Benchmark for CsCl-type CsAu (Pm-3m)

Band gap: calculated: rVV10 0.88 eV; HSE06 1.19 eV; CAM-B3LYP, on the r2SCAN structure 3.39 eV; sX-LDA 0.58 eV; PBE0 1.84 eV; RPBE 1.44 eV; QSGW, on the r2SCAN structure 2.94 eV; BLYP 1.43 eV; WC 1.04 eV; r2SCAN-L 1.25 eV; PBEsol 0.77 eV; optB88-vdW 1.10 eV; PBE 1.08 eV; r2SCAN+D4 1.29 eV | lab: 2.5 eV (optical gap, strong excitonic absorption threshold, weaker absorption at lower energies, optical absorption)
Debye temperature: calculated: r2SCAN+rVV10 110.8 K; LDA 109 K; r2SCAN 104 K; PBE 104.1 K; PET-OMat-S (machine-learned potential) 94.26 K | lab: 72 K (CsCl type, from Moessbauer data, at 1 bar, Au-197 Moessbauer)
Density: calculated: PBE0 6.55 g/cm³; r2SCAN 6.992 g/cm³; PBE 6.55 g/cm³; r2SCANh 6.94 g/cm³; HSE06 6.51 g/cm³; HSEsol 7.28 g/cm³ | lab: 7.065 g/cm³ (CsCl type)
Volume: calculated: r2SCAN+D4 38.19 Å³/atom; PET-MAD-S 1.6 (machine-learned potential) 38.51 Å³/atom; r2SCAN-L 39.6 Å³/atom; PBE 41.79 Å³/atom; HSE06+D3 36.22 Å³/atom; PBE0 41.8 Å³/atom; r2SCAN+D3(BJ) 37.51 Å³/atom; revPBE 47.31 Å³/atom; LDA 33.13 Å³/atom; HSE06 42.04 Å³/atom; PET-OMat-S+D3(BJ) (machine-learned potential) 38.24 Å³/atom; RPBE 49.22 Å³/atom; PET-OMAD-S (machine-learned potential) 35.96 Å³/atom; r2SCAN 39.17 Å³/atom | lab: 38.71 Å³/atom (diffraction)
Lattice constant a: calculated: PBE 4.372 Å; optB88-vdW 4.256 Å; HSE06 4.381 Å; PBE0 4.373 Å; PBEsol 4.161 Å; AM05 4.272 Å; HSE06+D3 4.169 Å; r2SCAN+D4 4.243 Å; LDA 4.046 Å; r2SCAN 4.28 Å; revTPSS 4.237 Å; r2SCAN-L 4.294 Å; BEEF-vdW 4.492 Å; BLYP 4.558 Å | lab: 4.258 Å (single crystal, single-crystal structure refinement); 4.263 Å (CsCl type)